DFT results

compound & symmetry & system & theory & remark & result & measured \\
\hline
Pb$_{2}$BiNbO$_{6}$ & R3, no. 146 & - & mBJ & - & conduction-band effective mass 1.55 m_e & - \\
BaBe2MgB2O6F2 & P-3 & - & HSE06 & - & calculated band-gap energy 8.16 eV & - \\
W$_{4}$CuAgGa$_{2}$ & Pm, no. 6 & (001) in-plane biaxial strain of +1.5% & HSE06 & - & density of states N(E) averaged over approximately E$_{F}$ ± 0.2 eV 0.317 states/eV per atom; energy relative to the unstrained structure 4.151 meV atom⁻¹; average in-plane stress (tensile positive) 3.756 GPa & - \\
V$_{2}$NbB$_{4}$ & Immm, no. 71 & - & rev-vdW-DF2 & - & calculated band-gap energy 0.00 eV & - \\
NbCo$_{3}$Si$_{2}$ & P4/mmm, no. 123 & - & GGA-PBEsol & - & density of states N(E) averaged over approximately E$_{F}$ ± 0.2 eV 0.681 states/eV per atom; spin polarization near the Fermi level -1.21 %; largest local magnetic moment (spin contribution) 0.255 Bohr magnetons & - \\
C$_{32}$H$_{22}$CuN$_{8}$O$_{4}$S$_{4}$ & P1, no. 1 & at 4 gigapascals & HSE06+D3(BJ) & doubtful: the cell isn't fully relaxed & calculated band-gap energy 1.64 eV & - \\
Gd$_{3}$RuO$_{7}$ & Cmcm, no. 63 & (010) in-plane biaxial strain of -1.5% & GGA-PBEsol & - & V/N 12.6 Å³ per atom & unstrained Gd3RuO7 (Cmcm): volume = 13.11 Å³/atom (diffraction) \\
Mg$_{3}$CuO$_{4}$ & Cmmm, no. 65 & - & r²SCAN & - & formation enthalpy -2.36 eV per atom & - \\
BaSrBi$_{4}$O$_{12}$ & C2/m, no. 12 & (001) in-plane biaxial strain of -0.8% & GGA-PBEsol & doubtful & hole effective mass (harmonic mean over directions) 3.905 m_e & - \\
Hf$_{8}$NiCo$_{3}$ & P4/mmm, no. 123 & (001) in-plane biaxial strain of +1.5% & GGA-PBEsol & - & V/N 17.3 Å³ per atom & - \\
Ir3Rh3Pt2Al8 & C2/m & - & HSE06 & - & density of states N(E) averaged over approximately E$_{F}$ ± 0.4 eV 0.204 states/eV per atom & - \\
columbium carbide (NbC) & Immm, no. 71 & - & r²SCAN & - & formation enthalpy -0.70 eV per atom & NbC (cubic, Fm-3m): formation enthalpy = -0.7157 eV/atom (298 K) \\
Pt$_{5}$SnSb & P4/mmm, no. 123 & - & r²SCAN & - & cell parameter a 4.009 Å; c-axis lattice parameter 7.682 Å; volumetric mass density 16.36 g/cm³; mean NN distance 2.736 Å & - \\
BaSrCa$_{4}$P$_{2}$Bi$_{2}$ & I4mm, no. 107 & - & GGA-PBEsol & - & hole effective mass (harmonic mean over directions) 0.373 m_e; Hill-averaged shear modulus G$_{H}$ 14.42 GPa; E$_{Hill}$ 37.03 GPa; elastic stiffness coefficient c$_{11}$ 64.24 GPa; elastic stiffness coefficient c$_{12}$ 22.51 GPa & - \\
Zn3Hg2S4Te & Imm2 & - & PET-OMat-S (machine-learned potential) & - & V/N 24.4 Å³ per atom & - \\
Ag$_{6}$Pd & R$\bar{3}$, no. 148 & - & LDA (VWN) & - & density of states N(E) averaged over approximately E$_{F}$ ± 0.2 eV 0.295 states/eV per atom & - \\
In$_{4}$SnSb$_{2}$Se & Aem2, no. 39 & - & r²SCAN & - & density of states N(E) averaged over approximately E$_{F}$ ± 0.4 eV 0.058 states/eV per atom; relative energy vs. I$\bar{4}$2m ordering 13.82 meV atom⁻¹ & - \\
LiBiO$_{2}$ & P2$_{1}$/m, no. 11 & - & HSE06+D3(BJ) & - & calculated E$_{g}$^dir 3.326 eV & - \\
Ti$_{2}$Ta$_{5}$ & I4/mmm, no. 139 & (100) in-plane biaxial strain of -3.6% & GGA-PBEsol & - & V/N 17.0 Å³ per atom & - \\
Mn$_{4}$Co$_{2}$SiGe & P$\bar{4}$m2, no. 115 & - & GGA-PBEsol & - & calculated band-gap energy 0.00 eV & - \\
Ru$_{7}$Co & Fm$\bar{3}$m, no. 225 & ε$_{biax}$ = +1.6% in the (001) plane, all other strains zero & TASK & - & density of states N(E) averaged over approximately E$_{F}$ ± 0.2 eV 1.046 states/eV per atom & - \\
Fe$_{2}$In$_{3}$ & P$\bar{3}$m1, no. 164 & - & PBEsol+SOC & - & magnetic moment per atom 0.85 μB/atom & - \\
BaSrHf2O6 & Fm-3m, no. 225 & - & r2SCAN+rVV10 & - & conduction-band effective mass 0.48 m_e & - \\
La3NbO7 & Pnma & - & LDA & doubtful: it includes the strain energy of another functional's geometry & formation enthalpy -3.69 eV per atom & - \\
ThZrTiO6 & Cm & -0.8% uniaxial strain along [100] & HSE06+BSE & doubtful & exciton binding energy (lowest direct state) 0.867 eV; excitation energy of the lowest-lying bright excitonic state 4.257 eV; index of refraction n at a wavelength of 589 nm accounting for electron-hole attraction 2.216 & - \\
Pt$_{2}$NbGe$_{2}$ & I4/mmm, no. 139 & - & GGA-PBEsol & - & density of states N(E) averaged over approximately E$_{F}$ ± 0.2 eV 0.960 states/eV per atom & - \\
Lu2MnIr4As3 & P-4m2 & on the lattice of La2MnIr4As3 & r²SCAN & - & calculated band-gap energy 0.00 eV & - \\
SrTaAsO$_{6}$ & P312, no. 149 & - & r²SCAN & doubtful & hole effective mass (harmonic mean over directions) 6.113 m_e & - \\
Sc$_{4}$Zr$_{2}$Al$_{2}$SiC & I4/mmm, no. 139 & -3.6% axial strain along [100] at fixed cross-section & PET-OMat-S (machine-learned potential) & - & energy relative to the unstrained structure 13.73 meV atom⁻¹; uniaxial stress (tension positive) -6.044 GPa & - \\
scheelite-type lutetium vanadate & - & - & HSE06 & - & calculated band-gap energy 4.14 eV & LuVO4 (I41/amd): band gap = 3.79 eV (normal-incidence reflectance maximum) \\
BaCoZnAl & R3m, no. 160 & (11$\bar{2}$0) in-plane biaxial strain of +4.5% & GGA-PBEsol & - & density of states N(E) averaged over approximately E$_{F}$ ± 0.2 eV 0.814 states/eV per atom; ⟨v$_{F}$⟩ 3.069 10⁵ m/s; energy relative to the unstrained structure 26.85 meV atom⁻¹; average in-plane stress (tensile positive) 3.955 GPa & - \\
Pb$_{5}$S$_{2}$SeTe$_{2}$ & I4mm, no. 107 & (110) in-plane biaxial strain of +3% & GGA-PBEsol & - & calculated band-gap energy 0.61 eV & - \\